First-principles data

compound & symmetry & system & observed & method & remark & result \\
\hline
nickel (Ni) & I4/mmm & - & Ni (Fm-3m): ordered moment = 0.62 μB (for Ni, neutron scattering) & WC & - & electronic DOS in a window of about ±0.2 eV centered on the Fermi energy 1.381 states/eV per atom; average Fermi velocity 3.253 10⁵ m/s; spin polarisation in the vicinity of the Fermi level -70.03 %; maximum local spin moment 0.632 μB \\
CrCuKN$_{2}$ & P$\bar{4}$m2 & constrained to the KCuWN$_{2}$ lattice & - & optB88-vdW & doubtful & electronic DOS in a window of about ±0.2 eV centered on the Fermi energy 0.380 states/eV per atom \\
AlNaSi & P4/nmm & - & - & vdW-DF-cx & - & electronic DOS in a window of about ±0.2 eV centered on the Fermi energy 0.135 states/eV per atom \\
HfTaS₂Te₂ & - & two-dimensional (2D) nanosheet & - & r²SCAN & - & electronic DOS in a window of about ±0.2 eV centered on the Fermi energy 0.485 states/eV per atom \\